rutile magnesium fluoride (space group P42/mnm); AM05; volume: 11 Å3/atom [measured: volume 10.73 Å³/atom (diffraction)]